First-principles data

At the r²SCAN level, K6ZnTe4 in P63mc, no. 186 shows a harmonic average of the effective mass of holes over crystal directions of 0.857 m0.
According to PBE+D3(BJ), TiS3 in P21/m, no. 11 (+1.5% (001) biaxial strain) (remark: doubtful) has a harmonic average of the effective mass of holes over crystal directions of 0.700 m0. Measurements on unstrained TiS3 (P21/m) find a hole mass of 0.37 m_e (along a, nano-ARPES).